[DFT (LDA)] (001)-oriented YPo surface (Fm-3m), 9.4 Å film: density of electronic states g(E) within roughly 0.2 eV on either side of the Fermi level = 0.616 states/eV per atom
[DFT-r2SCAN] Pt4Ir3CoSi4 (I-42m): formation enthalpy = -0.49 eV/atom
[DFT-r2SCAN] zinc-blende BePo (F-43m): formation enthalpy = -0.13 eV/atom
[PET-OMat-S (machine-learned potential)] Zr3CaN4 (P63/mmc), neutral zirconium-site vacancy (site 2 of 2), 48-atom cell, from the pure elements: defect formation enthalpy ΔH_f = 4.45 eV
[DFT-r2SCAN] (100)-oriented Au2PdTi surface (Pmmn), 9.4 Å film: work function φ = 4.84 eV
[AM05] CuNaKS2 (Cmc21): density of electronic states g(E) within roughly 0.4 eV on either side of the Fermi level = 0.389 states/eV per atom
[r²SCAN+SOC] D022 Pd3Nb (I4/mmm): density of electronic states g(E) within roughly 0.4 eV on either side of the Fermi level = 0.476 states/eV per atom
[DFT-r2SCAN] (010)-oriented Mo3Hf2Ge4 surface (P21/c), 10.2 Å film: surface energy per unit area = 1.84 J/m²
[DFT-r2SCAN] (110)-oriented Al2ScLa surface (P4/mmm), 5.0 Å film: density of electronic states g(E) within roughly 0.2 eV on either side of the Fermi level = 0.768 states/eV per atom
[HISS] Au4Cu2Zn3, (001) film, about 12 Å thick (on the ordered crystal's own axes), with Ag for the outermost Au: calculated bandgap energy = 0.00 eV
[DFT-r2SCAN] NbTa2, (10-10) surface slab, about 12 Å thick ({211} on the underlying cubic axes), with Cr for the outermost Ta: net magnetization = 0.66 μB per atom
[DFT-HSE06] (100)-oriented SnHgCs2Te4 surface (I-42m), 9.0 Å film: calculated lowest direct bandgap = 2.066 eV
[optB88-vdW] WCl3Br (C2/m), I substituting for Br, 1 in 6 (remark: doubtful: it includes the strain energy of another functional's geometry): substitutional energy = 0.46 eV
[DFT-r2SCAN] ScInSe2 (R-3m), neutral Se vacancy, 28-atom cell: mean outward displacement of first-shell atoms from the defect site = 0.171 Å, largest host-atom relaxation distance = 0.628 Å
[DFT (LDA)] ordered GaTe0.5S0.5 (P-3m1), ultrathin sheet, 4 layers: m_e* = 0.14 m_0
[DFT-HSE06] La2CoNiO6 (R-3), (11-20) surface, 5.4 Å film (remark: doubtful): E_vac − E_CBM = 5.56 eV
[PET-MAD-S 1.6 (machine-learned potential)] TiV2Ag2S6 (C2/m) (remark: without LO-TO splitting): top zone-centre optical mode = 457 1/cm
[rev-vdW-DF2] PtSe2 (C2/m): calculated bandgap energy = 0.00 eV; vs experiment: PtSe2 (1T, P-3m1): band gap = 0.62 eV (film, bilayer, scanning tunneling spectroscopy)
[DFT-HSE06] Mo4Cr3 (I4/mmm), (100) surface, 7.5 Å film (remark: doubtful: it includes the strain energy of another functional's geometry): surface energy per unit area = 3.53 J/m²
[EAM (force field)] Cu4Pt3Pd (Im-3m): mean atomic volume = 12.6 Å³/atom
[DFT-r2SCAN] Ag3Au7 (P-1), neutral silver on the gold site (site 1 of 4), 30-atom cell: mean outward displacement of first-shell atoms from the defect site = -0.003 Å, largest host-atom relaxation distance = 0.026 Å
[DFT (LDA)] Ca2Zn4Ga3Si (P-4m2), Ag substituting for Zn (site 3 of 3), 1 in 12 (remark: doubtful: it includes the strain energy of another functional's geometry): substitutional energy = 0.08 eV
[DFT-r2SCAN] SnInCuS4 thiospinel (Imma), arsenic atom occupying a sulfur lattice site (next to 1 Cu, 2 In and 1 Sn), 1 in 16: length of lattice vector a = 7.411 Å, b = 7.493 Å, cell parameter along the c axis = 10.59 Å, mean dopant-site bond length (CN = 4) = 2.583 Å, lattice volume change on a per-atom basis = 0.873 %
[DFT-r2SCAN] Zr2S3 (P-31c), neutral zirconium-site vacancy (site 1 of 3), 40-atom cell: density of electronic states g(E) within roughly 0.4 eV on either side of the Fermi level = 0.359 states/eV per atom
[DFT-HSE06] (11-20)-oriented CdBaOPo surface (P63mc), 6.7 Å film: ⟨d_NN⟩ = 2.362 Å, vertical distance between the film's topmost and bottommost nuclei = 5.266 Å, smallest interatomic separation = 2.071 Å
[DFT-r2SCAN] Pd4Sr2P3 (I-4m2), tellurium atom occupying a phosphorus lattice site (4-fold site), 1 in 15: length of lattice vector a = 4.246 Å, cell parameter along the c axis = 19.43 Å, mean dopant-site bond length (CN = 4) = 2.591 Å, lattice volume change on a per-atom basis = 2.232 %
[r²SCAN+D4] AgCdAlTe3 (Cm): m_e* = 0.13 m_0
[DFT-r2SCAN] HfPbO3 (R3c), aluminum atom occupying a lead lattice site, 1 in 6: substitutional energy = -0.41 eV
[DFT-r2SCAN] Sn2Au2CuAg (Cmme): length of lattice vector a = 5.855 Å, b = 13.29 Å, cell parameter along the c axis = 5.952 Å, mass density = 11.52 g/cc, ⟨d_NN⟩ = 2.730 Å, smallest interatomic separation = 2.693 Å
[DFT (LDA)] (111)-oriented Ni3Rh surface (Pm-3m), 8.2 Å film (remark: doubtful): density of electronic states g(E) within roughly 0.2 eV on either side of the Fermi level = 1.911 states/eV per atom
[DFT-PBEsol] ZrTa5Al2C4 (P-3m1), W substituting for Ta (site 3 of 3), 1 in 20: density of electronic states g(E) within roughly 0.4 eV on either side of the Fermi level = 0.257 states/eV per atom
[DFT-HSE06] (010)-oriented BeGeN2 surface (Pna21), 5.9 Å film: calculated bandgap energy = 3.87 eV; vs experiment: bulk BeGeN2 (Pmc21): band gap = 4.9 eV (powder, diffuse reflectance)